Simulation summary

TiSiC2 (P-4m2) / DFT-LDA (remark: doubtful: the gap is so narrow that the bands may be inverted) / m_h* (harmonic average over directions) 1.121 m0
hcp magnesium, biaxially strained by -1.5% in the (0001) plane / DFT (PBEsol) / cell length a 3.134 Å / unit-cell edge length c 5.255 Å / D_calc 1.806 g/cc / mean nearest-neighbour distance 3.134 Å / shortest bond length from Mg to its first coordination sphere 3.134 Å / maximum first-shell bond length around magnesium 3.190 Å; vs experimental value: unstrained Mg (hcp, P63/mmc): a = 3.209, c = 5.211 Å (powder, 300 K, X-ray diffraction); unstrained Mg (hex, P63/mmc): density = 1.74 g/cm³
Ca2N (R-3m) / DFT (PBE) / volume per atom 24.0 A^3/atom; vs experimental value: volume = 24.02 Å³/atom (298 K, diffraction)
rock-salt ZrN (Fm-3m) / AM05 / E_form -2.09 eV atom⁻¹; vs experimental value: formation enthalpy = -365.3 kJ/mol (fcc metal lattice, 298 K)
RuWMo2 (Fm-3m) / DFT (PBEsol) / D_calc 13.17 g/cc / mean nearest-neighbour distance 2.692 Å / cell length a 6.218 Å / average of the 8 shortest interatomic distances from the Ru site 2.692 Å
ZrRuPtSi2 (I-4m2) / DFT (PBEsol) / compression modulus 209 GPa
rock-salt quicklime / DFT (PBEsol) / D_calc 3.419 g/cc / mean nearest-neighbour distance 2.388 Å / cell length a 4.776 Å / average of the 6 shortest interatomic distances from the O site 2.388 Å; vs experimental value: density = 3.345 g/cm³ (lime, periclase group), a = 4.81 Å (cubic, powder, 298 K, X-ray diffraction)
Ba3SrN2Br2 (Pm) / DFT-LDA (remark: doubtful) / m_e* 0.59 m0
zinc-blende cadmium selenide, biaxially strained by -1% in the (001) plane / GLLB-SC / m_e* 0.10 m0; vs experimental value: CdSe (F-43m): electron mass = 0.119 m_e (film, doped, 10.5 nm, 4.2 K, cyclotron resonance)
TiSb2 (I4/mcm) / r2SCAN meta-GGA / volume per atom 21.7 A^3/atom; vs experimental value: volume = 21.51 Å³/atom (293 K, diffraction)
NaCl-type strontium selenide, +3% biaxial strain parallel to (001), zero out-of-plane strain / GW (G0W0 from PBE) / calculated direct gap E_g,dir 4.094 eV; vs experimental value: unstrained SrSe (NaCl structure, Fm-3m): smallest direct gap = 4.47 eV (2 K, at X)
rock-salt strontium telluride (Fm-3m) / PET-OMAD-S (machine-learned potential) / Hill-averaged shear modulus G_H 20.37 GPa / Hill-averaged Young's modulus 50.55 GPa / C11 80.71 GPa / C12 8.36 GPa / C44 13.60 GPa / Poisson's ratio (Voigt–Reuss–Hill average) 0.241